Simulation summary

According to DFT (PBEsol), a (0001)-oriented slab of AgMg3 (about 12 Å thick, with Li for the outermost Ag) has a theoretical Eg of 0.00 eV.
According to DFT (PBE), an epsilon-dititanium nitride(100) slab (7.4 Å film) has a theoretical Eg of 0.00 eV.
At the r2SCAN meta-GGA level, monoclinic CaPbHfTiO6 (Pm, #6) shows a theoretical Eg of 3.20 eV.
According to r2SCAN meta-GGA, tetragonal ZrSnO4 (I4_1/a, #88) has a theoretical Eg of 3.95 eV.
In experiments on WMoS2Se2 (alloy, P63/mmc), the optical gap is 1.74 eV (nanostructure, UV-Vis absorbance). According to PBE+D3(BJ), a sheet of WMoS2Se2 (Cm) (3 layers) has a theoretical Eg of 0.96 eV.
According to HSE06 hybrid DFT, trigonal In2GaPAs2 (P3m1, #156) has a theoretical Eg of 0.28 eV.
According to HSE03, rhombohedral SrPbPI (R3m, #160) has a theoretical Eg of 1.89 eV.
Experiment gives bulk GeO2 (rutile, P42/mnm) a band gap of 4.68 eV (10 K, optical absorption). According to PBEsol+D3(BJ), an α-cristobalite germanium(IV) oxide(001) slab (P4_12_12, #92) (9.0 Å film) has a theoretical Eg of 1.98 eV.
Experiment gives PbI2 (R-3m) a band gap of 2.8 eV (film, 2 layers, scanning tunnelling spectroscopy). According to HSE06@PBE, a sheet of PbI2 (Cmce) (4 layers) has a theoretical Eg of 2.93 eV.
When Si (diamond cubic, Fd-3m) is measured, the band gap is 1.1 eV. At the HSE06@PBE level, monoclinic elemental silicon (Si) (C2/m, #12) shows a theoretical Eg of 0.76 eV.
According to DFT (PBE), tetragonal ordered Pb2Si0.5Ge0.5 (P4/mmm, #123) has a theoretical Eg of 0.00 eV.
At the DFT (PBE) level, triclinic In3AlGa2P5As (P1, #1) shows a theoretical Eg of 0.71 eV.
At the HSE06 hybrid DFT level, a trigonal ScCu2GaO4(11-20) slab (P-3m1, #164) (6.2 Å film) shows a theoretical Eg of 2.43 eV.
At the revPBE level, an orthorhombic TiTaSiGe(100) slab (Pmn2_1, #31) (5.2 Å film) shows a theoretical Eg of 0.00 eV.
At the DFT (PBEsol) level, a (001)-oriented slab of Sc2InN3 (about 10 Å thick ({110} on the underlying cubic axes), with Y for the outermost Sc) shows a theoretical Eg of 0.56 eV.
At the rVV10 level, CdI2-type magnesium diiodide shows a theoretical Eg of 3.21 eV.